DFT results

Sr2CdAsSb (space group Cmc21) was studied in PBEsol (remark: without LO-TO splitting), where its highest zone-center phonon frequency equals 169 cm⁻¹.
Within PBEsol, SrSnWO6 (space group P312) (remark: without LO-TO splitting) is found to have a highest zone-center phonon frequency of 764 cm⁻¹.
Mg3Sn3Zn2O8 (space group P4mm) was studied in PBEsol (remark: without LO-TO splitting), where its highest zone-center phonon frequency equals 640 cm⁻¹.
Ti6Ga2C (space group P4/mmm) was studied in PBEsol (remark: without LO-TO splitting), where its highest zone-center phonon frequency equals 724 cm⁻¹.
Within PBEsol, MnVCo6In4 (space group C2/m) (remark: without LO-TO splitting) is found to have a highest zone-center phonon frequency of 273 cm⁻¹.
Within r²SCAN, Sb3GaN2As2 (space group Cmm2) (on the lattice of In3GaN2As2) (remark: without LO-TO splitting) is found to have a highest zone-center phonon frequency of 625 cm⁻¹.
Within r²SCAN, HfAl2Mn3 (space group P4/mmm) (applied [100]–[001] shear of +5.4%) (remark: without LO-TO splitting) is found to have a highest zone-center phonon frequency of 321 cm⁻¹.
β-cristobalite SiO2 (space group I-42d) (under biaxial strain of +4.5% in the (110) plane, other dimensions fixed) was studied in MACE-MPA-0 (machine-learned potential) (remark: without LO-TO splitting), where its highest zone-center phonon frequency equals 1115 cm⁻¹. Measurements on unstrained SiO2 (P42/mnm) find a highest zone-centre phonon of 966.2 cm⁻¹ (Raman).
hexagonal CrSi2 ((0001) in-plane biaxial strain of -1.5%) was studied in r²SCAN (remark: without LO-TO splitting), where its highest zone-center phonon frequency equals 505 cm⁻¹. In experiments on unstrained CrSi2 (P6422), the highest zone-centre phonon is 456 cm⁻¹ (single crystal, 295 K, circularly polarised Raman).
Within PBEsol, ordered ZnS0.75Se0.25 (space group P-4m2) (remark: without LO-TO splitting) is found to have a highest zone-center phonon frequency of 326 cm⁻¹.
Within BEEF-vdW, ordered In0.5Al0.25Ga0.25Se (space group I-42m) (remark: without LO-TO splitting) is found to have a highest zone-center phonon frequency of 352 cm⁻¹.
Within HSE06, VCo3Al2 (space group P4/mmm) (+2.4% uniaxial strain along [001]) (remark: doubtful: the run may have ended in a false, metastable or unconverged electronic or spin state; without LO-TO splitting) is found to have a highest zone-center phonon frequency of 332 cm⁻¹.
Within PBEsol, Na2Pd3O4 (space group Immm) (+2% uniaxial strain along [001]) (remark: without LO-TO splitting) is found to have a highest zone-center phonon frequency of 566 cm⁻¹.
In3Ga3SSe5 (space group Cm) (under biaxial strain of +1.5% in the (001) plane, other dimensions fixed) was studied in rVV10 (remark: without LO-TO splitting), where its highest zone-center phonon frequency equals 287 cm⁻¹.
AlGa3TiO8 (space group Cm) (P = 5 GPa) was studied in r²SCAN (remark: without LO-TO splitting), where its highest zone-center phonon frequency equals 840 cm⁻¹.
ordered CdS0.75Te0.25 (space group R3m) was studied in Stillinger-Weber (force field) (remark: without LO-TO splitting), where its highest zone-center phonon frequency equals 368 cm⁻¹.
Within HSE06, IrO2 (space group P42/mnm) (remark: without LO-TO splitting) is found to have a highest zone-center phonon frequency of 771 cm⁻¹. Experiment gives IrO2 (P42/mnm) a highest zone-centre phonon of 752 cm⁻¹ (rutile, A1g, highest of Raman-active modes only, Raman scattering).
ordered Cd0.75Zn0.25Se0.75Te0.25 (space group Cm) was studied in HSE06 (remark: without LO-TO splitting), where its highest zone-center phonon frequency equals 191 cm⁻¹.
CuAg3In2 (space group P2/m) was studied in HSE06 (remark: without LO-TO splitting), where its highest zone-center phonon frequency equals 147 cm⁻¹.
ordered CuIn0.5Al0.5Se2 (space group I-42m) was studied in PBEsol (remark: without LO-TO splitting), where its highest zone-center phonon frequency equals 365 cm⁻¹.
Ca2ThS4 (space group Cmmm) was studied in r²SCAN (remark: without LO-TO splitting), where its highest zone-center phonon frequency equals 287 cm⁻¹.
Within PBEsol, Ba3Sc2Cu2O5S2 (space group I4/mmm) (-0.75% [001] uniaxial strain) (remark: without LO-TO splitting) is found to have a highest zone-center phonon frequency of 714 cm⁻¹.
GaAl2NP2 (space group P3m1) ((0001) in-plane biaxial strain of +1%) was studied in r²SCAN (remark: without LO-TO splitting), where its highest zone-center phonon frequency equals 595 cm⁻¹.
Ir2CuAl6 (space group P-3m1) was studied in PBEsol (remark: without LO-TO splitting), where its highest zone-center phonon frequency equals 319 cm⁻¹.